Zn2(TeO3)Cl2 (Pccn, no. 56) by r2SCAN+rVV10 => V/N 18.9 Å3/atom [expt.: volume = 19.34 Å³/atom (123 K, diffraction)]
Hg3Cl2 (C2/m) by r2SCAN+rVV10 => V/N 26.4 Å3/atom
Sb4O5Br2 (P21/c) by r2SCAN+rVV10 => V/N 20.5 Å3/atom [expt.: volume = 20.61 Å³/atom (293 K, diffraction)]
SnSb2 (P-3m1, no. 164) by DFT (PBEsol) => V/N 28.3 Å3/atom
B2O3 (boric oxide) (C2, no. 5) by r2SCAN+rVV10 => V/N 11.9 Å3/atom [expt.: B2O3 (P3121): volume = 9.05 Å³/atom (diffraction)]
KMgAlF6 (Imma, no. 74) by r2SCAN meta-GGA => V/N 13.6 Å3/atom
Ac2O2Te (Amm2, no. 38) by r2SCAN+rVV10 => V/N 26.2 Å3/atom
YScP (Pnma, no. 62) by DFT (PBEsol) => V/N 20.1 Å3/atom